First-principles data

With GLLB-SC, we obtain for tetragonal LiBO2 (uniaxial [001] strain of -1.5%) a calculated smallest direct gap of 12.21 eV. Experiment gives unstrained LiBO2 (P21/c) an optical gap of 7.56 eV (vacuum-UV transmission cutoff).
With rSCAN, we obtain for ScIn2GaN4 (space group No. 156) a calculated smallest direct gap of 1.157 eV.